Simulation summary

When FeCu7 in I4/mmm is calculated with PBEsol+SOC, the density of states within about 0.2 eV of the Fermi level is 0.608 states/eV per atom, the largest spin moment on one atom is 2.642 μB and the largest orbital moment on one atom, in size is 0.076 μB.

We ran HSE06 on chalcopyrite silver gallium telluride (under uniaxial strain of -0.5% in the [110] direction) and found that its calculated band gap is 1.19 eV. When unstrained AgGaTe2 (I-42d) is measured, the band gap is 1.15 eV.

When Pb2Mg2SeTe3 in P-4m2 is calculated with PBEsol, the formation energy is -0.52 eV per atom.

When Na3Ba3As2Bi in P-62m (at a pressure of 1.5 GPa) is calculated with r2SCAN, the hole mass (harmonic mean over directions) is 0.308 m_e.

When Ta3Pb in I-42m ((110) in-plane biaxial strain of -4.5%, no out-of-plane cell relaxation) is calculated with HSE06, the calculated band gap is 0.00 eV. Experimentally, unstrained Ta3Pb (Pm-3n) has a band gap of 0 eV (a metal, no gap).

We ran r2SCAN on Cd2SnZn2Te5 in Cm (Cm configuration, 53% heteroatomic pairs) (remark: doubtful) and found that its hole mass (harmonic mean over directions) is 1.327 m_e.

We ran MACE-MPA-0+D3(BJ) (machine-learned potential) on C9H8BrNO in P-1 (at a pressure of 8 GPa) and found that its volume is 8.3 Å³ per atom. As measured, C9H8BrNO (P-1) at ambient pressure has a volume of 10.67 Å³/atom (298 K, diffraction).

When Sn4H8N2S2 in C2/c is calculated with PBE0, the calculated smallest direct gap is 3.548 eV.

When LaCoNb2O7Br in P4/mmm ((001) plane strained biaxially by -0.75%) is calculated with HSE06, the magnetic moment is 0.25 μB per atom.

We ran PET-OMAD-S (machine-learned potential) on Sr2AgBi in P4/mmm (input structure: variant 1 in space group P4/mmm) and found that its lowest optical phonon at the zone centre (negative if imaginary) is 59.19 cm⁻¹.

When Ta7Ru in I4/mmm is calculated with PBEsol, the density of states within about 0.2 eV of the Fermi level is 0.839 states/eV per atom, the shear modulus (Hill average) is 77.10 GPa, the Young's modulus (Hill average) is 207.5 GPa, the elastic constant C11 is 321.1 GPa, the elastic constant C12 is 176.4 GPa and the elastic constant C13 is 173.2 GPa.

We ran r2SCAN on Ca2HfTiO6 in I4/m and found that its formation energy is -3.57 eV per atom.